DFT results

PBE run on GaAlY4N6 (space group Cm) finished: volume = 16 A^3/atom
PBE run on Al4Cu3Ti7 (space group P4mm), -1% biaxial strain parallel to (001) finished: volume = 15 A^3/atom
PBEsol run on SrMgS2 (space group R-3m), +2% uniaxial strain along [11-20] finished: volume = 22 A^3/atom
LDA run on layered α-AlLiO2, +0.5% biaxial strain parallel to (11-20) finished: volume = 8 A^3/atom [observed: unstrained AlLiO2 (P41212): volume 10.43 Å³/atom (345 K, diffraction)]
RPBE run on SnSi3 (space group R3m), -1.5% uniaxial strain along [0001] finished: volume = 24 A^3/atom
CHGNet 0.3.0 (machine-learned potential) run on SrLaFeTiO6 (space group F-43m) finished: volume = 12 A^3/atom
MACE-MPA-0 (machine-learned potential) run on Nb2TaCN2 (space group Imm2), +3% biaxial strain parallel to (001) finished: volume = 11 A^3/atom
PBE run on PdCo (space group P4/mmm), ferromagnetic (110) sheets with alternating magnetization finished: volume = 13 A^3/atom
PET-OMat-S (machine-learned potential) run on In4PAs3 (space group P3m1) finished: volume = 29 A^3/atom
LAK run on TiMoIr3Co3 (space group P-4m2), -1% biaxial strain in the (001) plane finished: volume = 13 A^3/atom
PBE run on delta-HfN finished: volume = 12 A^3/atom [observed: volume 11.53 Å³/atom (diffraction)]
PET-OMat-S (machine-learned potential) run on alpha-GeTe, +0.75% biaxial strain parallel to (0001) finished: volume = 28 A^3/atom [observed: unstrained GeTe (Fm-3m): volume 26.81 Å³/atom (diffraction)]
PBE run on CoPdMn (space group I4mm) (remark: not the ground state) finished: volume = 14 A^3/atom
r2SCAN+rVV10 run on MgSn3O4 (space group P4mm) finished: volume = 17 A^3/atom
PBE+D3(BJ) run on α-ZrNBr finished: volume = 21 A^3/atom [observed: volume 21.37 Å³/atom (diffraction)]
PBEsol run on α-cristobalite-like CO2 (space group P41212), 4 GPa finished: volume = 7 A^3/atom [observed: CO2 (Pa-3) at ambient pressure: volume 14.82 Å³/atom (150 K, diffraction)]
AM05 run on CoNi5O6 (space group P-3m1), +1.2% biaxial strain in the (0001) plane finished: volume = 9 A^3/atom
PBEsol run on NiPtK4 (space group R-3m) finished: volume = 36 A^3/atom
r2SCAN run on lacunar spinel GaV4Se8 (space group F-43m) finished: volume = 20 A^3/atom [observed: volume 20.02 Å³/atom (diffraction)]
PBEsol run on AuIn (space group Fm-3m) finished: volume = 22 A^3/atom
MACE-MPA-0 (machine-learned potential) run on tetragonal Ni2BaAs2 (space group I4/mmm) finished: volume = 20 A^3/atom
GFN1-xTB (tight binding) run on Al2InAs3 (space group P3m1), +1.6% axial strain in the [0001] direction finished: volume = 23 A^3/atom
PBE+D3(BJ) run on GaAs, +2% axial strain in the [110] direction finished: volume = 23 A^3/atom [observed: unstrained GaAs (F-43m): volume 22.59 Å³/atom (diffraction)]
PBEsol run on VSeO4 (space group P21/c), non-spin-polarized finished: volume = 12 A^3/atom